Simulation summary

We ran PBE on the Nb2WMo(010) surface (No. 35) (4.6 Å thick layer) and found that its calculated Eg is 0.00 eV.

When a sheet of In2SeS (P63mc) (2 layers) is calculated with r2SCAN+D3(BJ), the calculated Eg is 1.63 eV.

When the (11-20) surface of Na2HCl (R-3m) (5.6 Å film) is calculated with HSE06@PBE, the calculated Eg is 4.01 eV.

We ran revTPSS on NaSc3HgSb2As2 (Cmm2) and found that its calculated Eg is 0.23 eV.

We ran HSE03 on BaAlSiH (P3m1) and found that its calculated Eg is 1.01 eV.

When a (110)-oriented surface of stishovite (silicon(IV) oxide) (No. 136) (9.0 Å thick layer) is calculated with HSE06@PBE, the calculated Eg is 5.49 eV. Measurements on bulk SiO2 (P42/mnm) find an optical gap of 8.75 eV (single crystal, 290 K, optical absorption threshold).

We ran revPBE on Mg3Zn3TeSe5 (No. 157) and found that its calculated Eg is 1.86 eV.

When the (11-20) surface of CsSbF6 (R-3) (7.6 Å film) is calculated with HSE06@PBE, the calculated Eg is 8.00 eV.